Task: estimate the DFT-PBEsol result for rhombohedral In<sub>2</sub>Ga<sub>3</sub>As<sub>2</sub>Sb<sub>3</sub> (R3m) (-0.8% biaxial strain in the (0001) plane).
Answer: volume 28.2 Å³/atom

Q: What does PET-OMat-S (machine-learned potential) give for tetragonal CuRuTa<sub>2</sub> (P4/mmm)?
A: The shear modulus (Hill average) is 32.48 GPa, the Young's modulus (Hill average) is 92.79 GPa, the elastic constant C11 is 227.8 GPa, the elastic constant C12 is 218.2 GPa, the elastic constant C13 is 205.8 GPa and the elastic constant C33 is 232.7 GPa.

Q: What does DFT-HSE06 give for monoclinic GeIBr (C2/m)?
A: The calculated band gap is 2.73 eV.

Q: What does DFT-r2SCAN give for pyrochlore lanthanum zirconate (+2.4% biaxial strain in the (111) plane)?
A: The volume is 14.8 Å³/atom.
Measurements on unstrained La2Zr2O7 (Fd-3m) find a volume of 14.26 Å³/atom (diffraction).

Task: estimate the OFR2 result for monoclinic CaCdAs (C2/m) (on the lattice of CaZnAs).
Answer: calculated smallest direct gap 1.157 eV

Task: estimate the TM result for Hg2BeSeTe2 (P3m1).
Answer: energy of formation -0.06 eV/atom

Task: estimate the DFT-r2SCAN result for cubic TiFeNiGa (F-43m) (remark: not the ground state).
Answer: energy of formation -0.41 eV/atom

Q: What does DFT-PBEsol give for tetragonal HfTiAg (I4mm)?
A: The density of states within about 0.2 eV of the Fermi level is 0.514 states/eV per atom and the mean Fermi velocity is 3.958 10⁵ m/s.

Task: estimate the EAM (force field) result for monoclinic Pd<sub>2</sub>Pt<sub>7</sub>AuAg (Cm) (-0.5% biaxial strain in the (010) plane).
Answer: energy relative to the unstrained cell 0.480 meV/atom and mean in-plane stress, positive in tension -1.032 GPa

Q: What does DFT-r2SCAN give for Hf3WSi2C6 (P3m1)?
A: The volume is 13.5 Å³/atom.

Task: estimate the LAK result for orthorhombic Ti<sub>3</sub>C<sub>2</sub>N (Immm).
Answer: density of states within about 0.2 eV of the Fermi level 0.240 states/eV per atom

Task: estimate the LDA (VWN) result for cubic ReFe<sub>2</sub>Al (F-43m).
Answer: density of states within about 0.2 eV of the Fermi level 1.044 states/eV per atom, mean Fermi velocity 2.013 10⁵ m/s, spin polarisation near the Fermi level -6.77 % and largest spin moment on one atom 1.859 μB

Task: estimate the DFT-PBEsol result for TiTaV2O6 (R3).
Answer: density of states within about 0.2 eV of the Fermi level 0.457 states/eV per atom, spin polarisation near the Fermi level 57.46 % and largest spin moment on one atom 1.580 μB

Q: What does PET-OMat-S (machine-learned potential) give for hexagonal Sn<sub>2</sub>ZnN (P6<sub>3</sub>/mmc) (on the lattice of Ti2ZnN)?
A: The elastic constant C44 is 74.12 GPa, the Poisson's ratio (Hill average) is 0.409, the longitudinal speed of sound in a polycrystal is 5.883 km/s, the transverse speed of sound in a polycrystal is 2.305 km/s and the elastic Debye temperature is 328.6 K.

Task: estimate the DFT-PBEsol result for tetragonal VNi<sub>6</sub>Si (P4/mmm) (+1.6% uniaxial strain along [100]).
Answer: density of states within about 0.2 eV of the Fermi level 0.772 states/eV per atom, energy relative to the unstrained cell 1.780 meV/atom and uniaxial stress, positive in tension 3.451 GPa

Task: estimate the MACE-MPA-0 (machine-learned potential) result for monoclinic CaMg<sub>5</sub>ZnCu (C2/m).
Answer: bulk modulus 35 GPa

Task: estimate the rVV10 result for monoclinic C<sub>2</sub>H<sub>4</sub>N<sub>4</sub> (Cc) (remark: doubtful).
Answer: hole mass (harmonic mean over directions) 5.241 m_e

Task: estimate the DFT-PBEsol result for rhombohedral AuBiS<sub>2</sub> (R-3m) (remark: without LO-TO splitting).
Answer: top optical phonon 251 cm-1

Q: What does PET-OMAD-S (machine-learned potential) give for rhombohedral Au<sub>2</sub>PdSn<sub>4</sub> (R-3m)?
A: The volume is 22.5 Å³/atom.

Q: What does DFT-r2SCAN give for hexagonal Ti<sub>3</sub>C<sub>2</sub>As (P6<sub>3</sub>/mmc) (-3% biaxial strain in the (10-10) plane)?
A: The volume is 11.8 Å³/atom.

Task: estimate the SevenNet-l3i5 (machine-learned potential) result for tetragonal Ca<sub>4</sub>Al<sub>4</sub>P<sub>4</sub>CN<sub>3</sub> (I4mm) (remark: without LO-TO splitting).
Answer: top optical phonon 820 cm-1

Q: What does MACE-MPA-0 (machine-learned potential) give for tetragonal Fe<sub>2</sub>CoNi (P4/mmm) (-3% biaxial strain in the (110) plane)?
A: The energy relative to the unstrained cell is 25.78 meV/atom and the mean in-plane stress, positive in tension is -12.54 GPa.

Q: What does DFT-r2SCAN give for tetragonal Cd<sub>2</sub>GeSiN<sub>4</sub> (I-42m) (on the lattice of Zn2GeSiN4)?
A: The mean distance to the nearest neighbour is 1.812 Å and the mean distance from the Cd site to its 4 nearest neighbours is 2.099 Å.

Q: What does WC give for trigonal Hf<sub>2</sub>Ni<sub>4</sub>ZnAl (P-3m1)?
A: The density of states within about 0.2 eV of the Fermi level is 0.650 states/eV per atom.

Q: What does TM give for In4P (P-3m1)?
A: The volume is 24.2 Å³/atom.

Q: What does DFT-HSE06 give for cubic Tm<sub>3</sub>PbB (Pm-3m)?
A: The net moment is 1.21 μB/atom.

Q: What does PET-OMat-S (machine-learned potential) give for tetragonal RuCu<sub>3</sub>Al<sub>5</sub> (I-4m2)?
A: The volume is 15.7 Å³/atom.

Task: estimate the rev-vdW-DF2 result for CCl4 (Fdd2).
Answer: hole mass (harmonic mean over directions) 3.907 m_e

Task: estimate the DFT-PBEsol result for In2Si2O7 (Fd-3m) (+3.6% shear strain between [001] and [110]).
Answer: mean electron mass 0.27 m_e

Q: What does DFT (LDA) give for tetragonal Au<sub>3</sub>AsS<sub>4</sub> (I-42m) (remark: doubtful: it includes the strain energy of another functional's geometry)?
A: The energy of formation is 0.05 eV/atom.

Q: What does mBJ give for ilmenite-type LiNbO3 (R-3)?
A: The calculated smallest direct gap is 4.853 eV.
In experiments on LiNbO3 (R3c), the smallest direct gap is 3.9 eV (single crystal, 298 K, direct transition).

Task: estimate the PET-OMat-S (machine-learned potential) result for orthorhombic Mo<sub>2</sub>IrAg<sub>2</sub>Pt<sub>3</sub> (Pmm2) (-2% uniaxial strain along [001]).
Answer: volume 15.6 Å³/atom